How well do first-principles methods describe C9H4Cl3IO (P-1)?

Volume. Calculations give 15.17 Å³/atom with r2SCAN+D3(BJ)-ATM, 15 Å³/atom with r2SCAN+D3(BJ), 14.72 Å³/atom with r2SCAN+rVV10 and 14.74 Å³/atom with rVV10. Experiment gives 15.76 Å³/atom (296 K, diffraction).